Calculated properties

With r2SCAN meta-GGA, we obtain for Cu8Ge in I4/mmm, #139 a density of 9.034 g/cm³, a mean distance to the nearest neighbour of 2.534 Å, a lattice constant a of 7.660 Å, a lattice constant c of 3.640 Å and a mean distance from the Cu site to its 12 nearest neighbours of 2.559 Å. Calculations on rhombohedral Sb in R-3m, #166 (under +3% shear between [11-20] and [0001]) with HSE06+D3(BJ) yield a theoretical band gap of 0.00 eV. Measurements on unstrained Sb (amorphous) find a band gap of 0.1 eV. Calculations on Sc2GeCl2 in R-3m (on the lattice of Y2GeCl2) with rev-vdW-DF2 yield a hole mass (harmonic mean over directions) of 0.542 m_e. With r2SCAN meta-GGA, we obtain for Li9Mg2GeO3 in P-3m1, #164 a volume of 13.8 Å³/atom. Calculations on MgHf2Ni4Al in P-3m1, #164 with r2SCAN meta-GGA yield a volume of 14.5 Å³/atom. Calculations on HfWVTe6 in P3m1 with r2SCAN+rVV10 yield a density of states within about 0.2 eV of the Fermi level of 0.470 states/eV per atom, a spin polarisation near the Fermi level of 45.16 % and a largest spin moment on one atom of 1.686 μB. With DFT (PBEsol), we obtain for TaV2Mo3 in I4/mmm, #139 a bulk modulus of 242 GPa. With HSEsol, we obtain for InGaAsSb in Pmmn, #59 (fixed InAlAsSb cell) (remark: doubtful) a density of states within about 0.2 eV of the Fermi level of 0.304 states/eV per atom. Calculations on Ti2Co2In in P4/mbm with SCAN yield a density of states within about 0.2 eV of the Fermi level of 0.729 states/eV per atom. Calculations on LaPb in Pm-3m, #221 with r2SCAN meta-GGA yield a density of 8.818 g/cm³, a mean distance to the nearest neighbour of 3.485 Å, a lattice constant a of 4.024 Å and a mean distance from the Pb site to its 8 nearest neighbours of 3.485 Å. Calculations on CF3I in Cmce with HISS yield a mean electron effective mass of 6.90 m_e. Calculations on rhombohedral LaAlO3 in R-3c with WC yield a volume of 10.9 Å³/atom. Measurements on LaAlO3 (R-3c) find a volume of 11.05 Å³/atom (diffraction).